Computed values

[r2SCAN] Y₃InN₄ (space group P2/c): net moment = 0.00 μB/atom
[r2SCAN] C15 CaNi2 (space group Fd-3m): density = 5.80 g/cm³, energy above competing phases = -4 meV/atom, cohesive energy = 3.92 eV/atom, states at Fermi level = 0.74 per eV per atom
[r²SCAN+rVV10] BiTeS₂ (space group R3m), nonmagnetic calculation: volume = 27.2 Å³/atom
[r2SCAN] HfCo₃ (space group R3̄m), (011̄8) face: work function = 4.36 eV
[r²SCANh] RbInSiO₄ (space group R3̄): volume = 18.2 Å³/atom
[r2SCAN] Pr₃Ni₄As₄ (space group Immm), (013) face, nonmagnetic calculation: work function = 3.08 eV
[r²SCAN+rVV10] Fe₂CuAuP₂ (space group Cm): energy of formation = -0.22 eV/atom
[r2SCAN] WMnCo₂ (space group Cmcm): volume = 12.8 Å³/atom
[PBEsol+DMFT at 600 K with a fixed double counting, paramagnetic] TiCr₂Al (space group Fm3̄m), double counting: fixed, bands: pbesol, kelvin: 600: paramagnet's gap by DMFT = 0.0 eV, paramagnet's largest lasting local moment along one axis by DMFT = 2.50 μB, largest instantaneous local moment along one axis by DMFT = 3.04 μB
[r²SCAN+U] NiGeRuO₅ (space group P1̄): theoretical least direct gap = 0.46 eV
[r²SCAN+rVV10] Pd2S (space group I-43d): net moment = 0.00 μB/atom
[r²SCAN+U] KFePdF6 (space group I4/mmm): volume = 15.2 Å³/atom
[r2SCAN] Ca3Ag4Au3 (space group Pnma): energy of formation = -0.49 eV/atom
[r²SCAN+rVV10] Cu₂NiWS₅ (space group P3): energy of formation = -0.47 eV/atom
[r²SCAN+U] V2MoO4 (space group P4122): volume = 11.5 Å³/atom
[r2SCAN] Zr4Fe4Ge7 (space group I4/mmm): shear modulus = 86 GPa, Young's modulus = 214 GPa
[HSEsol] hexagonal cadmium(II) telluride (space group P6₃mc): volume = 34.0 Å³/atom; vs measured: CdTe (F-43m): volume 34.01 Å³/atom (diffraction)
[r2SCAN] Ba2Sr(BO3)2 (space group C2/m): net moment = 0.00 μB/atom
[r²SCAN+rVV10] MoAu₅P₄ (space group P1̄), nonmagnetic calculation: density = 11.20 g/cm³, cohesive energy = 3.97 eV/atom, states at Fermi level = 0.263 per eV per atom
[r2SCAN] MgNb₃O₆ (space group P6₃22): shear modulus = 83 GPa, Young's modulus = 210 GPa
[r²SCAN+rVV10] KCdOF (space group P6₃mc): theoretical band gap = 1.70 eV
[r2SCAN] Sr13La6O19 (space group R-3): energy of formation = -2.97 eV/atom
[r²SCAN+rVV10] Cu2SO4 (space group Fddd): density = 4.36 g/cm³, cohesive energy = 4.25 eV/atom; vs measured: density 3.605 g/cm³
[the RPA on two polymorphs] ilmenite sodium metaantimonate (space group R3̄): correction by the RPA to the energy above the start = 0.0 meV per atom, energy above the start by the RPA = 0.0 meV per atom
[r²SCAN+rVV10] TiTa2O7 (space group Cm): net moment = 0.00 μB/atom
[r2SCAN] zirconium(IV) oxide (space group P3): volume = 10.5 Å³/atom; vs measured: ZrO2 (P21/c): volume 11.88 Å³/atom (diffraction)
[r²SCAN+rVV10] Ni₄Co₃V₉B₁₈N₁₈Cl₃₂ (space group Cm): volume = 16.4 Å³/atom
[r2SCAN] FeCoAl₂ (space group P4/mmm): energy of formation = -0.38 eV/atom
[r²SCAN+U] MgNi₄O₈ (space group R3̄m): density = 4.76 g/cm³, energy above competing phases = 55 meV/atom
[r2SCAN] Na₂NiCoO₄ (space group C2/c): bulk modulus = 158 GPa
[r²SCAN+rVV10] CuWNO₆ (space group P1̄): largest atomic moment = 0.66 μB, magnetisation = 0.00 T, lead of parallel spins over the best other order = -10 meV per magnetic atom
[PBEsol] TaMn₂C₂ (space group R3̄m): density = 10.13 g/cm³, energy above competing phases = 139 meV/atom, states at Fermi level = 0.60 per eV per atom